Simulation summary

When CaBiO3 in R-3 is calculated with HSE06, the theoretical energy band gap is 1.63 eV.
We ran HSE12s on CaMg5ZnCu in C2 and found that its theoretical energy band gap is 0.00 eV.
When TaW3S5Se3 in Cm (-2% biaxial strain in the (100) plane) is calculated with r2SCAN+D3(BJ), the theoretical energy band gap is 0.00 eV.
We ran B3PW91 on Cd$_4$Pb$_2$SSe$_5$ in P3m1, No. 156 and found that its theoretical energy band gap is 1.80 eV.
When SbPbF$_7$ in P$\bar{1}$, No. 2 (P = 2 GPa) is calculated with optB88-vdW, the theoretical energy band gap is 3.78 eV.
We ran HSE06 on Ga$_2$ZnO$_4$ spinel and found that its theoretical energy band gap is 4.33 eV.
We ran PBE0 on Sn$_2$FeMn$_3$F$_{12}$ in C2, No. 5 and found that its theoretical energy band gap is 4.18 eV.
We ran HSE06 on ZnSnO3 in P4/mbm and found that its theoretical energy band gap is 2.00 eV. In experiments on ZnSnO3 (R-3), the band gap is 3.7 eV (powder, optical absorption).
We ran r2SCAN on stannite SnZnCu$_2$S$_4$ and found that its theoretical energy band gap is 0.37 eV.
When InSbTe$_2$ in C2/m, No. 12 is calculated with HSE06, the theoretical energy band gap is 0.67 eV.
We ran optB88-vdW on IrNi2Cu2Al5 in P4mm and found that its theoretical energy band gap is 0.00 eV.
When AlB$_2$ in P6/mmm, No. 191 (uniaxial strain ε = +3% along [11$\bar{2}$0]) is calculated with optB86b-vdW, the theoretical energy band gap is 0.00 eV.